DFT results

N$_{2}$Si (Pa-3, no. 205) | evGW0 from r2SCAN | E$_{g}$^dir (evGW₀) 8.07 eV
Ac2CoReO6 (P21/c) | r2SCAN | theoretical bandgap energy 0.78 eV
chromium ditelluride (Fd-3m, no. 227) | PBE | ΔE$_{f}$ -0.16 eV atom⁻¹
AsMn$_{2}$TeTl (I4mm, no. 107) | HSE06 | theoretical bandgap energy 1.17 eV
U4BeSi3 (Pmm2) | the free ion's multiplets | effective magnetic moment of the free f ion at room temperature 3.8 Bohr magnetons
B$_{7}$PRu$_{8}$ (Pmm2, no. 25) | r2SCAN | magnetic moment per atom 0.00 μB/atom
GeTi$_{3}$ (Pm-3m, no. 221) | r2SCAN | magnetic moment per atom 0.00 μB/atom
C$_{5}$GdHfTa$_{3}$ (R3m, no. 160) | r2SCAN | ΔE$_{f}$ -0.73 eV atom⁻¹
CrCs$_{3}$O$_{4}$ (Pnma, no. 62) | r2SCAN+U (remark: the magnetic order is undecided) | magnetic moment per atom 0.12 μB/atom
La4PdO7 (C2/m) | r2SCAN+rVV10 | calculated density 7.01 g/cm3 | formation energy with respect to competing phases 3 meV atom⁻¹ | E$_{coh}$ 6.69 eV atom⁻¹
CuGe$_{2}$LaPt (P4/nmm, no. 129) | PBE | K$_{0}$ 107 GPa
LuTe$_{7}$Th$_{2}$ (P2$_{1}$/m, no. 11), treated as non-magnetic | r2SCAN+rVV10 | ΔE$_{f}$ -1.25 eV atom⁻¹
IrSnY (Pnma, no. 62) | r2SCAN | magnetic moment per atom 0.00 μB/atom
paraelectric hexagonal yttrium manganate | r2SCAN+U | largest local moment 3.24 Bohr magnetons | magnetisation μ$_{0M}$ 0.00 T | FM stabilisation energy against the most favourable competing order -3 meV per magnetic atom [measured: YMnO3 (hexagonal, P63cm): ordered moment 2.9 μB (for Mn, 30 K, neutron powder diffraction), saturation moment per atom 0.04 μB (in a saturating field, average per Mn over oxygen-deficient strained film on Al2O3 with coexisting ferromagnetic and antiferromagnetic regions, SQUID magnetometry)]
Mg$_{2}$Mn$_{2}$O$_{9}$Ta$_{2}$ (P-3c1, no. 165) | r2SCAN+U | (V$_{filled}$ − V$_{empty}$)/V$_{empty}$ for Mg insertion 16.9 % | average voltage for complete magnesium deintercalation 3.20 V | avg. E$_{bind}$ of Mg in the lattice 6.39 eV atom⁻¹ | energy of the fully Mg-extracted structure relative to competing phases 199 meV atom⁻¹ | energy above the convex hull with all magnesium removed 199 meV atom⁻¹
Tl2CuF4 (Cmce) | r2SCAN+rVV10 | ΔE$_{f}$ -1.93 eV atom⁻¹
GeOSSrTe (P2$_{1}$2$_{1}$2$_{1}$, no. 19) | HSE06+D3 | theoretical bandgap energy 2.97 eV
magnesium aluminium hydride (C2/m, no. 12) | HSE06 | theoretical E$_{g}$ (direct) 4.46 eV
(NH4)2TcCl6 (Fm-3m) | r2SCAN+rVV10 | calculated density 2.47 g/cm3 | formation energy with respect to competing phases -50 meV atom⁻¹ | E$_{coh}$ 3.37 eV atom⁻¹
NaSbSe$_{2}$ (Cc, no. 9) | r2SCAN | ΔE$_{f}$ -0.75 eV atom⁻¹
Cu2O3 (R-3c), start: r²SCAN | G0W0@r2SCAN | fundamental gap from single-shot GW on top of r²SCAN 1.04 eV | smallest direct QP gap between same-spin bands from single-shot GW on r2SCAN 1.09 eV | spin splitting of the conduction band edge (r2SCAN+G0W0) 0.00 eV | spin splitting ΔE$_{VBM}$ (G₀W₀/r²SCAN) 0.00 eV
Ag$_{2}$IrNa$_{2}$O$_{4}$ (P4$_{2}$/m, no. 84) | r2SCAN | magnetic moment per atom 0.00 μB/atom
Cl5 Cs2 I1 Pd1 (I4mm) | r2SCAN+rVV10 | ΔE$_{f}$ -1.42 eV atom⁻¹
aluminium | r2SCAN | ΔE$_{f}$ 0.00 eV atom⁻¹